First-principles data

Calculations on Hf2N5W3 (R-3m) with RPBE (remark: doubtful: it includes the strain energy of another functional's geometry) yield an energy of formation of -0.49 eV per atom.
Calculations on a sheet of Sb2O2ClBr (+2.4% uniaxial strain in its plane, at right angles to a shortest lattice vector) with PBEsol yield a hole mass (harmonic mean over directions) of 0.650 m_e, an energy relative to the unstrained cell of 3.006 meV/atom and a uniaxial stress, positive in tension of 1.782 N/m.
Calculations on Al8BaEu (Cmmm) with PET-OMat-S (machine-learned potential) (remark: without LO-TO splitting) yield a top optical phonon of 361 cm⁻¹.
Calculations on Sr2TiZrO6 (P4mm) with LDA yield a volume of 12.8 Å³ per atom.
With PBE, we obtain for Ga2Al2BP5 (R3m) (-1.5% uniaxial strain along [11-20]) a theoretical smallest direct gap of 0.727 eV.
Calculations on TiWO5 (Amm2) with PET-OMat-S (machine-learned potential) yield a volume of 13.4 Å³ per atom.
Calculations on RbI (P63/mmc) (at 1 GPa, started as P63/mmc) with PBEsol yield an elastic constant C33 of 26.47 GPa and an elastic constant C44 of 11.89 GPa.
Calculations on Ir3Ni3Cd8 (C2/m) with PBE yield a density of states within about 0.4 eV of the Fermi level of 0.760 states/eV per atom.
With CHGNet 0.3.0 (machine-learned potential), we obtain for TlAlH4 (I4/mcm) (+4.5% biaxial strain in the (001) plane) a volume of 12.3 Å³ per atom.
Calculations on SiSn (P6_3mc) (at 2 GPa) with GFN1-xTB (tight binding) yield a volume of 26.6 Å³ per atom.
With r²SCAN, we obtain for CoF5K3 (I4/mcm) a largest spin moment on one atom of 2.690 μB.
Calculations on MgO2Zn (P3m1) (+1% biaxial strain in the (0001) plane) with rigid-ion Morse (force field) yield an energy relative to the unstrained cell of 1.022 meV/atom and a mean in-plane stress, positive in tension of 1.327 GPa.
In the lab, Ba0.5Sr0.5TiO3 (alloy, Pm-3m) shows an optical gap of 3.2 eV (film, spin-coated at 8000 rpm on Si(100), annealed 850 C, reflectance Tauc plot). With HSE06, we obtain for BST50 (P4/mmm) (-3% biaxial strain in the (110) plane) a theoretical band gap of 3.04 eV.
Calculations on YAlInN3 (P3m1) with MACE-MPA-0 (machine-learned potential) (remark: without LO-TO splitting) yield a top optical phonon of 568 cm⁻¹.
With r²SCAN, we obtain for cubic rubidium hexafluorosilicate (Fm-3m) (-0.5% uniaxial strain along [001]) a volume of 16.5 Å³ per atom.
With LAK, we obtain for NbP2Ta (Pmm2) (Pmm2 order with 12% unlike pairs) (remark: doubtful: it includes the strain energy of another functional's geometry) an energy relative to the Pmm2 order with 25% unlike pairs of 0.643 meV/atom.
Experiment gives CsI (Pm-3m) a volume of 47.62 Å³/atom (diffraction). Calculations on B1 cesium iodide with PBE yield a volume of 60.5 Å³ per atom.
Experimentally, GaSe (P63/mmc) has a volume of 24.13 Å³/atom (diffraction). With r2SCAN+D3(BJ), we obtain for gallium selenide (Fm-3m) a volume of 20.0 Å³ per atom.
With LDA, we obtain for a two-dimensional crystal of molybdenum ditelluride (+1% biaxial strain in its plane) an energy relative to the unstrained cell of 2.111 meV/atom and a mean in-plane stress, positive in tension of 1.132 N/m.
Calculations on HfNbO8Ti2 (Pm) (+3.6% shear strain between [100] and [010]) with PBE yield a theoretical band gap of 0.00 eV.
As measured, GaN (P63mc) at ambient pressure has a shear modulus of 123 GPa (isotropic average of measured elastic constants) and a Young's modulus of 320 GPa. Calculations on wurtzite GaN (P63mc) (at 10 GPa) with GFN1-xTB (tight binding) yield a shear modulus (Hill average) of 54.64 GPa, a Young's modulus (Hill average) of 145.2 GPa and an enthalpy relative to the P63/mmc structure of -186.7 meV/atom.
Experimentally, Bi (R-3m) has a volume of 35.39 Å³/atom (diffraction). With r²SCAN, we obtain for bismuth (P4/nmm) (remark: doubtful) a volume of 34.5 Å³ per atom.
With PBEsol, we obtain for Al2Mg3S6 (R3) an energy of formation of -1.24 eV per atom.
Calculations on Te4V (C2/c) with r²SCAN yield a density of states within about 0.4 eV of the Fermi level of 0.427 states/eV per atom.